{"formula": "Cu2Zn", "sg": "C2/m", "case": "(100) surface, 3.9 Å film", "xc": "LDA", "calculated band gap [eV]": 0.00}
{"formula": "Al3 As2 Sb1(11-20)", "sg": "P3m1", "case": "thickness t = 10.3 Å", "xc": "HSE06", "calculated band gap [eV]": 1.24}
{"formula": "Cd1 Nb2 O7 Zn1", "sg": "C2", "xc": "PBE0", "calculated band gap [eV]": 5.55}
{"formula": "BiSbTe4", "sg": "C2/m", "case": "(010) surface, 4.6 Å film", "xc": "PBEsol", "calculated band gap [eV]": 0.37}
{"formula": "Co1 Si2", "case": "thin film exposing the (111) face, ca. 9 Å thick, outermost silicon exchanged for iron", "xc": "optB88-vdW", "calculated band gap [eV]": 0.00}
{"formula": "ordered PdGe0.5Si0.5(001)", "sg": "P2_1/m", "case": "thickness t = 12.6 Å", "xc": "LDA", "calculated band gap [eV]": 0.00}
{"formula": "Ta1 Te4(110)", "sg": "P4/mcc", "case": "thickness t = 13.8 Å", "experimental value": "bulk Ta1 Te4 (P4/mcc): band gap = 0 eV (metallic, no gap)", "xc": "HSEsol", "calculated band gap [eV]": 0.00}
{"formula": "3R-MoSe2", "case": "two-dimensional structure, 1-layer", "experimental value": "MoSe2 (3-layer polytype, R3m): optical gap = 1.51 eV (nanostructure, 2 layers, photoluminescence)", "xc": "optB88-vdW", "calculated band gap [eV]": 1.48}
{"formula": "Ni2GeSi", "sg": "P21/m", "case": "(010) surface, 5.1 Å film", "xc": "RPBE", "calculated band gap [eV]": 0.00}
{"formula": "B1 N1", "sg": "P-6m2", "case": "two-dimensional structure, number of layers: 2", "experimental value": "B1 N1 (P-6m2): optical gap = 5.83 eV (film, 1 layer, UV-vis absorption)", "xc": "HSE06@PBE", "calculated band gap [eV]": 5.71}
{"formula": "Se5 Te3 Ti3 W1", "sg": "P3m1", "xc": "rVV10", "calculated band gap [eV]": 0.00}
{"formula": "B3 N2 P1(11-20)", "sg": "P3m1", "case": "thickness t = 5.5 Å", "xc": "r2SCAN", "calculated band gap [eV]": 1.35}
{"formula": "InAlO3", "sg": "R3c", "xc": "RPBE+D3", "calculated band gap [eV]": 2.40}
{"formula": "YScAl2O6", "sg": "R3", "xc": "PBE0", "calculated band gap [eV]": 7.14}
{"formula": "SnP", "case": "(100) film, about 12 Å thick, with In for the outermost Sn", "xc": "rev-vdW-DF2", "calculated band gap [eV]": 0.00}
{"formula": "Ba1 N2 Si1(001)", "sg": "Cmce", "case": "thickness t = 7.7 Å", "experimental value": "bulk Ba1 N2 Si1 (Cmce): band gap = 4.1 eV (powder, diffuse reflectance)", "xc": "HSE06@PBE", "calculated band gap [eV]": 2.69}